Calculated properties

Crystal & Space group & Case & experimental value & Method & Remark & Result \\
\hline
As3 Ga2 In2 Sb1 & #160 & ε_[0001] = -0.75%, uniaxial & - & SevenNet-l3i5 (machine-learned potential) & - & energy relative to the unstrained cell 0.346 meV/atom; uniaxial stress, positive in tension -0.512 GPa \\
As4 Na4 Ni1 Pd1 & #12 & - & - & PET-OMat-S (machine-learned potential) & - & bulk modulus 28 GPa \\
Cd1 Se1 Te1 Zn1 & #25 & ε_[010] = -2%, uniaxial & - & Stillinger-Weber (force field) & - & volume 28 Å³/atom \\
MnPd2Sb & P4/mmm & spins alternating (110) planes & - & PBE & - & density 9.644 g/cm³; mean distance to the nearest neighbour 2.842 Å \\
Cu2 Ni1 Sn1 & #63 & ε_biax = +0.5% in the (001) plane & - & PBE & - & density of states within about 0.2 eV of the Fermi level 0.470 states/eV per atom; energy relative to the unstrained cell 0.317 meV/atom; mean in-plane stress, positive in tension 0.902 GPa \\
Ni9Ga3C & P4/mmm & +0.75% biaxial strain in the (001) plane & - & PBE & - & lattice constant a 3.750 Å; lattice constant c 10.49 Å; density 8.430 g/cm³; mean distance to the nearest neighbour 2.249 Å; shortest distance from Ni to its first shell of neighbours 1.851 Å; longest distance from Ni to its first shell of neighbours 2.652 Å \\
Co7 Ge3 Si3 Ti4 & #160 & ε_biax = -1% in the (0001) plane & - & PET-OMat-S (machine-learned potential) & - & volume 13 Å³/atom \\
simple cubic elemental silicon & - & - & Si (Fd-3m): volume 20.02 Å³/atom (diffraction) & PET-OMat-S (machine-learned potential) & - & volume 16 Å³/atom \\
In3Al3Sb3PAs2 & Cm & at 1.5 GPa & - & PBE & - & volume 28 Å³/atom \\
MnTiO3 & R3c & at 2 GPa & - & r2SCAN & - & net moment 0.0 μB/atom \\
Nb4AsP3 & Cc & Cc order with 38% unlike pairs & - & PET-MAD-S 1.6 (machine-learned potential) & - & volume 16 Å³/atom \\
Sb4 Si3 & #176 & - & - & PBE & - & density 4.131 g/cm³; mean distance to the nearest neighbour 2.646 Å; lattice constant a 11.03 Å; lattice constant c 4.363 Å; mean distance from the Sb site to its 3 nearest neighbours 2.662 Å \\
ordered Rb0.5K0.5Cl & #123 & uniaxial ε_[100] = +1.5%, ε_⊥ = 0 & - & r2SCAN & - & energy relative to the unstrained cell 0.683 meV/atom; uniaxial stress, positive in tension 0.423 GPa \\
C2 Si1 Ta1 & #156 & - & - & PET-OMat-S (machine-learned potential) & - & volume 12 Å³/atom \\
Si2GeP4 & P21/m & - & - & MACE-MPA-0 (machine-learned potential) & - & lowest optical phonon at the zone centre (negative if imaginary) -104.1 cm⁻¹ \\
trigonal elemental selenium & - & - & - & PBE0 & doubtful: it includes the strain energy of another functional's geometry & energy relative to the P3121 structure -0.07 meV/atom \\
C3 Ge1 Si4 & #186 & - & - & PBEsol & - & volume 13 Å³/atom \\
Co2NiPtCu4 & P4mm & - & - & SevenNet-0 (machine-learned potential) & - & volume 12 Å³/atom \\
B4 C4 Mg1 Pb1 & #10 & - & - & PBEsol & - & density of states within about 0.2 eV of the Fermi level 0.115 states/eV per atom \\
Sr2SnGeF8 & P4mm & - & - & r²SCAN+rVV10 & doubtful & hole mass (harmonic mean over directions) 3.939 m_e \\
SnGeSi2O8 & P2/m & - & - & rigid-ion Morse (force field) & - & bulk modulus 274 GPa \\
Hf2 S7 Se1 Sn2 & #156 & - & - & PET-OMat-S+D3(BJ) (machine-learned potential) & - & volume 23 Å³/atom \\
Cr1 N2 W1 & #164 & ε_[0001] = +2%, uniaxial & - & PBE & doubtful & volume 9 Å³/atom \\
CeNO4 & Cmcm & - & - & PBE & - & lattice constant a 5.286 Å; lattice constant b 9.153 Å; lattice constant c 8.443 Å; density 3.547 g/cm³; mean distance to the nearest neighbour 1.567 Å; shortest distance from N to its first shell of neighbours 1.295 Å \\
Cs1 F4 Y1 & #166 & - & - & PBEsol & - & bulk modulus 54 GPa \\
Ba3 O9 Sn2 Zr1 & #65 & - & - & PBE & doubtful & hole mass (harmonic mean over directions) 1.129 m_e \\
HgZn3Se2Te2 & P3m1 & +3% biaxial strain in the (0001) plane & - & PBEsol+D3(BJ) & - & energy relative to the unstrained cell 12.22 meV/atom; mean in-plane stress, positive in tension 2.331 GPa \\
C1 N4 Ta2 W3 & #187 & (11-20) in-plane biaxial strain of +2%, no out-of-plane cell relaxation & - & r2SCAN & - & mean distance to the nearest neighbour 2.207 Å; shortest distance from Ta to its first shell of neighbours 2.235 Å; longest distance from Ta to its first shell of neighbours 2.371 Å \\
ilmenite-type LiNbO3 & R-3 & +2.4% biaxial strain in the (10-10) plane & unstrained LiNbO3 (R-3): volume 11.26 Å³/atom (diffraction) & PBEsol & - & volume 11 Å³/atom \\
tungsten diphosphide & #139 & constrained to the WAs2 lattice & - & r2SCAN & - & density of states within about 0.2 eV of the Fermi level 0.668 states/eV per atom; mean Fermi velocity 5.133 10⁵ m/s \\
Al2 Ga4 P3 Sb3 & #25 & - & - & MACE-MPA-0+D3(BJ) (machine-learned potential) & - & energy of formation -0.2 eV/atom \\
Al2 As3 Ga1 & #156 & - & - & PET-MAD-S 1.6 (machine-learned potential) & - & energy of formation -0.6 eV/atom \\